DFT results

According to SevenNet-0+D3(BJ) (machine-learned potential), NaGaGe in P63/mmc (remark: doubtful: it relaxed to a cell whose proportions differ from the given one's by over 8%) has a VRH shear modulus G of 13.25 GPa, a Young's modulus (Voigt–Reuss–Hill average) of 35.24 GPa, a C11 of 81.29 GPa, a C12 of 44.97 GPa, a C13 of 26.29 GPa and a C33 of 26.26 GPa.
According to PET-OMAD-S+D3(BJ) (machine-learned potential), Y2ScGaN4 in R3m has a VRH shear modulus G of 88.82 GPa, a Young's modulus (Voigt–Reuss–Hill average) of 230.2 GPa, a C11 of 331.1 GPa, a C12 of 136.9 GPa, a C13 of 99.89 GPa and a C33 of 356.1 GPa.
At the PET-OMAD-S (machine-learned potential) level, LaPt3B in P4mm shows a VRH shear modulus G of 49.53 GPa, a Young's modulus (Voigt–Reuss–Hill average) of 135.4 GPa, a C11 of 217.3 GPa, a C12 of 161.8 GPa, a C13 of 134.0 GPa and a C33 of 236.6 GPa.
According to PET-MAD-S 1.6 (machine-learned potential), Au₄Se₄IBr₃ in P1, no. 1 has a VRH shear modulus G of 7.86 GPa, a Young's modulus (Voigt–Reuss–Hill average) of 20.00 GPa, a Poisson's ratio from the Hill-averaged bulk and shear moduli of 0.273, a longitudinal sound velocity vl (polycrystalline) of 1.932 km s⁻¹, an isotropic aggregate VS of 1.080 km s⁻¹ and a Debye characteristic temperature from elastic data of 114.9 K.
According to Stillinger-Weber (force field), Hg8S6TeSe in Pm has a VRH shear modulus G of 21.85 GPa, a Young's modulus (Voigt–Reuss–Hill average) of 58.68 GPa, a maximum phonon frequency at Γ (simulation cell) of 346.0 1/cm, an alloy formation enthalpy from the Pmn21 parent compounds Hg₄S₃Se and Hg₄S₃Te of 1.532 meV per atom, a Poisson's ratio from the Hill-averaged bulk and shear moduli of 0.343 and a longitudinal sound velocity vl (polycrystalline) of 3.408 km s⁻¹.
According to MACE-MPA-0 (machine-learned potential), Cs₃Li₃Bi₂ in R-3m, no. 166 has a VRH shear modulus G of 3.73 GPa, a Young's modulus (Voigt–Reuss–Hill average) of 10.09 GPa, a C11 of 20.53 GPa, a C12 of 8.62 GPa, a C13 of 7.42 GPa and a C33 of 16.32 GPa.
According to PET-OMat-S (machine-learned potential), CuCdZn₅Se₇ in R3m, no. 160 has a VRH shear modulus G of 22.48 GPa, a Young's modulus (Voigt–Reuss–Hill average) of 59.20 GPa, a C11 of 87.16 GPa, a C12 of 38.69 GPa, a C13 of 33.06 GPa and a C33 of 101.5 GPa.
According to LDA, TiAg₂ in P4/nmm, no. 129 has a VRH shear modulus G of 35.69 GPa, a Young's modulus (Voigt–Reuss–Hill average) of 98.60 GPa, a C11 of 214.9 GPa, a C12 of 68.27 GPa, a C13 of 129.6 GPa and a C33 of 162.8 GPa.
According to PET-OMAD-S (machine-learned potential), Nb₃MoW in Cmcm, no. 63 has a VRH shear modulus G of 54.81 GPa, a Young's modulus (Voigt–Reuss–Hill average) of 150.2 GPa, a maximum phonon frequency at Γ (simulation cell) of 228.6 1/cm, an alloy formation enthalpy from the I4/mmm parent compounds Nb₃Mo₂ and Nb₃W₂ of -0.027 meV per atom, a Poisson's ratio from the Hill-averaged bulk and shear moduli of 0.370 and a longitudinal sound velocity vl (polycrystalline) of 4.887 km s⁻¹.
At the B3LYP level, Ag₂InGaGeO₆ in C2, no. 5 shows a VRH shear modulus G of 36.11 GPa, a Young's modulus (Voigt–Reuss–Hill average) of 97.18 GPa, a maximum phonon frequency at Γ (simulation cell) of 642.0 1/cm, an alloy formation enthalpy from the C2/m parent compounds Ag₂In₂GeO₆ and Ag₂Ga₂GeO₆ of 15.04 meV per atom, a Poisson's ratio from the Hill-averaged bulk and shear moduli of 0.346 and a longitudinal sound velocity vl (polycrystalline) of 5.025 km s⁻¹.
At the PET-OMat-S (machine-learned potential) level, FePt2Pd in P4/mmm (remark: not the ground state) shows a VRH shear modulus G of 66.73 GPa, a Young's modulus (Voigt–Reuss–Hill average) of 176.0 GPa, a C11 of 292.3 GPa, a C12 of 70.78 GPa, a C13 of 126.4 GPa and a C33 of 223.0 GPa.
At the PET-OMat-S (machine-learned potential) level, LaHgHfAs₃ in P2₁/m, no. 11 shows a VRH shear modulus G of 30.05 GPa, a Young's modulus (Voigt–Reuss–Hill average) of 77.18 GPa, a maximum phonon frequency at Γ (simulation cell) of 210.8 1/cm, a Poisson's ratio from the Hill-averaged bulk and shear moduli of 0.284, a longitudinal sound velocity vl (polycrystalline) of 3.385 km s⁻¹ and an isotropic aggregate VS of 1.858 km s⁻¹.
According to PBEsol, TlInTeS4 in I-4 has a VRH shear modulus G of 12.25 GPa, a Young's modulus (Voigt–Reuss–Hill average) of 30.11 GPa, a maximum phonon frequency at Γ (simulation cell) of 330.5 1/cm, an alloy formation enthalpy from the I4/m parent compounds In₂TeS₄ and Tl₂TeS₄ of 1.220 meV per atom, a Poisson's ratio from the Hill-averaged bulk and shear moduli of 0.229 and a longitudinal sound velocity vl (polycrystalline) of 2.576 km s⁻¹.
At the PET-MAD-S 1.6 (machine-learned potential) level, Ag₂GeSeTe₂ in Cmc2₁, no. 36 shows a VRH shear modulus G of 10.06 GPa, a Young's modulus (Voigt–Reuss–Hill average) of 27.99 GPa, a Poisson's ratio from the Hill-averaged bulk and shear moduli of 0.392, a longitudinal sound velocity vl (polycrystalline) of 3.107 km s⁻¹, an isotropic aggregate VS of 1.311 km s⁻¹ and a Debye characteristic temperature from elastic data of 142.9 K.
According to PET-OMAD-S (machine-learned potential), copper (Cu) in Fm-3m, no. 225 has a VRH shear modulus G of 51.65 GPa, a Young's modulus (Voigt–Reuss–Hill average) of 139.2 GPa, a C11 of 185.3 GPa, a C12 of 135.5 GPa, a C44 of 83.77 GPa and a Poisson's ratio from the Hill-averaged bulk and shear moduli of 0.347. Experimentally, it has a shear modulus of 44 GPa (approximate value), a Young's modulus of 117 GPa (hard temper), a C11 of 168.3 GPa (fcc), a C12 of 121.4 GPa (fcc), a C44 of 75.39 GPa (single crystal, 300 K) and a Poisson's ratio of 0.36 (298 K).
At the rVV10 level, Ga₂SnPbSe₂ in R3m, no. 160 (remark: doubtful: the cells may differ in a second way, such as a distortion that only some of them made, so their differences needn't come from the stated change) shows a VRH shear modulus G of 13.73 GPa and a Young's modulus (Voigt–Reuss–Hill average) of 36.21 GPa.
At the MACE-MPA-0 (machine-learned potential) level, Ca₂BiSbO₆ in R-3, no. 148 shows a VRH shear modulus G of 57.17 GPa, a Young's modulus (Voigt–Reuss–Hill average) of 148.0 GPa, a C11 of 222.8 GPa, a C12 of 104.7 GPa, a C13 of 69.38 GPa and a C33 of 166.9 GPa.
At the PET-OMat-S (machine-learned potential) level, NaAg₃TiS₄ in P-43m, no. 215 shows a VRH shear modulus G of 12.15 GPa, a Young's modulus (Voigt–Reuss–Hill average) of 32.55 GPa, a C11 of 58.01 GPa, a C12 of 21.86 GPa, a C44 of 9.26 GPa and a Poisson's ratio from the Hill-averaged bulk and shear moduli of 0.340.
According to PET-OMat-S (machine-learned potential), In₂Ga₂N₃As in Pmm2, no. 25 has a VRH shear modulus G of 47.16 GPa, a Young's modulus (Voigt–Reuss–Hill average) of 123.0 GPa, a Poisson's ratio from the Hill-averaged bulk and shear moduli of 0.303, an empirical-model Hv of 7.122 GPa, a longitudinal sound velocity vl (polycrystalline) of 5.217 km s⁻¹ and an isotropic aggregate VS of 2.771 km s⁻¹.
At the MACE-MPA-0 (machine-learned potential) level, CuHg₂InTe₄ in Cm, no. 8 shows a VRH shear modulus G of 14.32 GPa, a Young's modulus (Voigt–Reuss–Hill average) of 38.02 GPa, a Poisson's ratio from the Hill-averaged bulk and shear moduli of 0.327, a longitudinal sound velocity vl (polycrystalline) of 2.898 km s⁻¹, an isotropic aggregate VS of 1.469 km s⁻¹ and a Debye characteristic temperature from elastic data of 151.2 K.
At the PBEsol level, Cs₂FCl in R-3m, no. 166 shows a VRH shear modulus G of 8.13 GPa, a Young's modulus (Voigt–Reuss–Hill average) of 21.36 GPa, a C11 of 27.23 GPa, a C12 of 13.21 GPa and a C13 of 15.50 GPa.
According to PET-OMat-S (machine-learned potential), manganese diantimonide (MnSb₂) in Pnnm, no. 58 has a VRH shear modulus G of 46.66 GPa, a Young's modulus (Voigt–Reuss–Hill average) of 121.9 GPa, a Poisson's ratio from the Hill-averaged bulk and shear moduli of 0.306, a longitudinal sound velocity vl (polycrystalline) of 4.597 km s⁻¹, an isotropic aggregate VS of 2.429 km s⁻¹ and a Debye characteristic temperature from elastic data of 293.5 K.
According to MACE-MPA-0 (machine-learned potential), Ti₄WRu in P4/mmm, no. 123 has a VRH shear modulus G of 46.14 GPa, a Young's modulus (Voigt–Reuss–Hill average) of 125.3 GPa, a C11 of 231.7 GPa, a C12 of 88.30 GPa, a C13 of 111.8 GPa and a C33 of 233.6 GPa.
At the PBEsol level, In₂BAs₂Sb in Imm2, no. 44 shows a VRH shear modulus G of 35.85 GPa, a Young's modulus (Voigt–Reuss–Hill average) of 90.92 GPa, a Poisson's ratio from the Hill-averaged bulk and shear moduli of 0.268, an empirical-model Hv of 5.413 GPa, a longitudinal sound velocity vl (polycrystalline) of 4.397 km s⁻¹ and an isotropic aggregate VS of 2.474 km s⁻¹.
According to PET-MAD-S 1.6 (machine-learned potential), Al4AsSbBi2 in P2/m has a VRH shear modulus G of 28.02 GPa, a Young's modulus (Voigt–Reuss–Hill average) of 73.04 GPa, a Poisson's ratio from the Hill-averaged bulk and shear moduli of 0.303, a longitudinal sound velocity vl (polycrystalline) of 3.933 km s⁻¹, an isotropic aggregate VS of 2.090 km s⁻¹ and a Debye characteristic temperature from elastic data of 243.2 K.
According to PET-OMAD-S (machine-learned potential), TiW in Cmmm, no. 65 has a VRH shear modulus G of 40.84 GPa, a Young's modulus (Voigt–Reuss–Hill average) of 114.1 GPa, a Poisson's ratio from the Hill-averaged bulk and shear moduli of 0.397, a longitudinal sound velocity vl (polycrystalline) of 4.410 km s⁻¹, an isotropic aggregate VS of 1.821 km s⁻¹ and a Debye characteristic temperature from elastic data of 245.4 K.
At the PET-OMat-S (machine-learned potential) level, HfZr₂TaN₄ in P2/m, no. 10 shows a VRH shear modulus G of 119.8 GPa, a Young's modulus (Voigt–Reuss–Hill average) of 312.0 GPa, a Poisson's ratio from the Hill-averaged bulk and shear moduli of 0.302, a longitudinal sound velocity vl (polycrystalline) of 6.295 km s⁻¹, an isotropic aggregate VS of 3.351 km s⁻¹ and a Debye characteristic temperature from elastic data of 492.0 K.
At the PET-OMat-S (machine-learned potential) level, NbNi2In in Fm-3m shows a VRH shear modulus G of 48.29 GPa, a Young's modulus (Voigt–Reuss–Hill average) of 132.2 GPa, a C11 of 200.6 GPa, a C12 of 152.7 GPa, a C44 of 76.87 GPa and a Poisson's ratio from the Hill-averaged bulk and shear moduli of 0.369.
According to PBEsol, RbCa2TaO5 in Immm has a VRH shear modulus G of 61.48 GPa, a Young's modulus (Voigt–Reuss–Hill average) of 157.0 GPa, a Poisson's ratio from the Hill-averaged bulk and shear moduli of 0.277, a longitudinal sound velocity vl (polycrystalline) of 6.048 km s⁻¹ and an isotropic aggregate VS of 3.358 km s⁻¹.
According to PET-MAD-S 1.6 (machine-learned potential), In3PBi2 in P3m1 has a VRH shear modulus G of 18.90 GPa, a Young's modulus (Voigt–Reuss–Hill average) of 49.03 GPa, a C11 of 67.78 GPa, a C12 of 27.57 GPa, a C13 of 24.16 GPa and a C33 of 75.48 GPa.
According to r2SCAN, SnSi₂ in C2/m, no. 12 has a VRH shear modulus G of 49.75 GPa, a Young's modulus (Voigt–Reuss–Hill average) of 121.8 GPa, a Poisson's ratio from the Hill-averaged bulk and shear moduli of 0.224, an empirical-model Hv of 7.512 GPa and a longitudinal sound velocity vl (polycrystalline) of 5.941 km s⁻¹.
According to PET-OMat-S+D3(BJ) (machine-learned potential), CdGaAsSe in R3m, no. 160 has a VRH shear modulus G of 24.82 GPa, a Young's modulus (Voigt–Reuss–Hill average) of 64.88 GPa, a C11 of 89.13 GPa, a C12 of 35.35 GPa, a C13 of 36.22 GPa and a C33 of 114.2 GPa.